Crystal, Space group, System, Theory, Remark, Result, measured
InAlO3, "P63/mmc, #194", "neutral O monovacancy (3-fold site), calculated in a cell of 30 atoms", DFT (PBEsol), -, mean outward shift of the defect site's first shell of neighbours 0.000 Å; largest shift of a host atom 0.042 Å, -
BaBiO2Cl (100) surface, "Cmcm, #63", d_slab = 8.7 Å, r2SCANh, -, computed band gap 2.7 eV, "bulk BaBiO2Cl (Cmcm): band gap 3.71 eV (powder, UV-vis diffuse reflectance)"
ZrC (11-20) surface, "R3m, #160", d_slab = 9.9 Å, DFT (LDA), doubtful: it includes the strain energy of another functional's geometry, surface energy 2.5 J/m2, ZrC (Fm-3m): mean surface energy 0.9 J/m²
TiMoAl4 (001) surface, "C2/m, #12", d_slab = 6.0 Å, DFT (PBEsol), -, surface energy 1.9 J/m2, -
VMn7N2, "P4/mmm, #123", -, DFT (r2SCAN), doubtful, density of states within about 0.4 eV of the Fermi level 0.822 states/eV per atom; spin polarisation near the Fermi level 13.78 %; largest spin moment on one atom 3.253 μB, -
Nb2W3Mo2 (100) surface, "C2/m, #12", d_slab = 9.9 Å, DFT (r2SCAN), doubtful: it includes the strain energy of another functional's geometry, surface energy 3.2 J/m2, -
ordered W0.5Mo0.5Se0.5Te1.5, "Pm, #6", -, rev-vdW-DF2, -, formation energy -0.3 eV/atom, -
GeSi2 (11-20) surface, "P3m1, #156", "hydrogen-terminated film, 5.9 Å thick", DFT (PBE), -, electron affinity 3.3 eV, -
ordered In0.75Ga0.25N (010) surface, "Cm, #8", d_slab = 5.2 Å, DFT (PBE), -, computed band gap 0.4 eV, -
MgS, "P63mc, #186", -, hybrid DFT (HSE06), -, computed widest gap near the Fermi level 4.528 eV; computed gap between filled and empty levels 4.528 eV, -
IrPdGe, "P4/nmm, #129", -, DFT (PBE), -, lattice constant a 3.899 Å; lattice constant c 6.328 Å, -
Ag2O, -, "(111) thin film, t ≈ 11 Å, outermost O atoms replaced with Se", DFT (PBEsol), -, electron affinity 4.5 eV, -
AlN (11-20) surface, -, d_slab = 9.4 Å, SCAN, -, ionization potential 6.1 eV, "AlN (P63mc): ionisation energy 9.5 eV (air-exposed epitaxial film, unchanged after sputter and anneal, synchrotron ARUPS)"
NbSiAs, "P4/nmm, #129", -, DFT (PBEsol), -, density of states within about 0.4 eV of the Fermi level 0.234 states/eV per atom, -
ordered GaSe0.5S0.5, "P63mc, #186", -, PBE+D3(BJ), -, lattice constant a 3.692 Å; lattice constant c 15.71 Å; density 4.486 g/cm³; mean distance to the nearest neighbour 2.418 Å; mean spacing of the layers 7.853 Å, -
Co3PdGeSi3, "R3, #146", "Sb substitutional on Ge, sublattice concentration 1/4", DFT (r2SCAN), -, substitution energy 1.5 eV, -